Calculated properties

When La3ZnSi3 (No. 44) is calculated with DFT (r2SCAN), the modulus of elasticity in shear is 49 GPa and the modulus of elasticity in tension is 119 GPa. We ran DD-r2SCANH with spin-orbit coupling on Rb2Ag2HfS4 (C222) and found that its minimum direct energy gap less the fundamental gap with the dielectric-dependent hybrid DD-r²SCANH is 0.52 eV. When the (131) surface of Sc6GeS3 (C2/m) is calculated with DFT (r2SCAN), the electron work function is 3.36 eV. We ran the study of adsorption in HSE06+D4 (starting from r2SCAN's structures) on the (21-30) surface of BaAg3Te3 (P63/m) and found that its E_ads of CO (HSE06+D4) is -0.40 eV. We ran r2SCAN+rVV10 on a neutral missing Te atom in Cu2InTe3 (No. 9) and found that its vacancy-induced Δμ_tot is 0.00 μB. We ran r2SCAN+rVV10 on a neutral Te vacancy in SnGeTe3 (P-31m) and found that its vacancy-induced Δμ_tot is 0.00 μB. We ran hybrid DFT (HSE06) on YBiV2O8 (No. 119) and found that its theoretical VBM–CBM gap is 4.18 eV. When Bi0.5Y0.5VO4 (alloy, I41/amd) is measured, the band gap is 2.7 eV (diffuse reflectance onset). We ran DFT (r2SCAN) on Ti2AlC MAX phase (P63/mmc) (species: O2) and found that its negative of the reaction energy for O2 uptake is 10.47 eV per molecule and its gravimetric O2 uptake in the first step is 25.7 %. We ran DFT (r2SCAN) on Y2AuGe (No. 38) and found that its atomic volume is 23.8 Å³ per atom. We ran r2SCAN+rVV10 on a neutral Cu vacancy in Cu4HfTe4 (P-43m) and found that its vacancy-induced Δμ_tot is 0.00 μB. When Hf2TiN (Immm) is calculated with r2SCAN+rVV10, the atomic volume is 16.1 Å³ per atom. We ran r2SCAN+rVV10 on the (101) facet of Ag2ZnGeTe4 (No. 82) and found that its surface energy per unit area is 0.41 J m-2. We ran DFT (r2SCAN) on Rh2SnSb (No. 26) and found that its magnetic moment per atom is 0.00 μB per atom. When Ta4FeGe (No. 124) is calculated with DFT (r2SCAN), the modulus of elasticity in shear is 119 GPa and the modulus of elasticity in tension is 301 GPa. We ran DFT (r2SCAN) on the (100) facet of K2Si2O5 (potassium disilicate) (No. 15) and found that its surface energy per unit area is 0.63 J m-2. When the (112) facet of D022-Mn3Ge is calculated with DFT (r2SCAN), the surface energy per unit area is 1.19 J m-2. When Ca11Mg(O2)6F12 (No. 1) is calculated with DFT (r2SCAN), the modulus of elasticity in shear is 40 GPa and the modulus of elasticity in tension is 105 GPa. We ran DFT (r2SCAN) on the (001) facet of LiCuP (No. 129) (slab: large) and found that its r²SCAN adsorption energy of H is -0.26 eV, its r²SCAN adsorption energy of S is -1.01 eV and its E_ads(H) − E_ads(S) (r2SCAN) is 0.76 eV. When Ag2VO2(AsO4) (No. 2) is calculated with hybrid DFT (HSE06), the theoretical VBM–CBM gap is 2.91 eV. When La8MgAl7O24 (No. 221) is calculated with DFT (r2SCAN), the theoretical VBM–CBM gap is 0.00 eV. When Sc16Co24NiIr7 (No. 12) is calculated with DFT (r2SCAN), the formation energy is -0.47 eV/atom. We ran r2SCAN+rVV10 on CdZn4Te4S (No. 82) and found that its calculated density is 5.60 g/cc, its E_compound − E_competing phases is 34 meV/atom and its atomization energy per atom is 2.70 eV/atom. When Zr2Ni3Si4 (No. 64) is calculated with DFT (PBEsol), the magnetic moment per atom is 0.00 μB per atom. When BaGe3O4 (No. 190) is calculated with DFT (r2SCAN), the bulk modulus B is 44 GPa. When the (041) facet of TbNi4Si (No. 65) (no spin) is calculated with DFT (r2SCAN), the electron work function is 3.94 eV. When beta-hafnium nitride iodide is calculated with optB86b-vdW, the theoretical VBM–CBM gap is 0.91 eV. When KNa2GdBr6 (No. 4) is calculated with DFT (r2SCAN) (remark: the magnetic order is undecided), the maximum on-site magnetic moment is 6.97 μB, the net magnetization is 0.26 T and the ferromagnetic stabilization energy relative to the lowest competing magnetic order is 0.0 meV per magnetic atom. We ran DFT (r2SCAN) on V3AsN (Cmcm) and found that its bulk modulus B is 159 GPa. We ran r2SCAN0 on Y16PdAl15O48 (No. 2) and found that its formation energy is -3.60 eV/atom. When MgSnN2 (magnesium tin nitride) (No. 141) is calculated with hybrid DFT (HSE06), the formation energy is -0.26 eV/atom. When the (112) facet of PdCd3 (No. 139) is calculated with DFT (r2SCAN), the surface energy per unit area is 0.74 J m-2. We ran DFT (r2SCAN) on Y2ZnAl3 (No. 69) and found that its atomic volume is 20.9 Å³ per atom.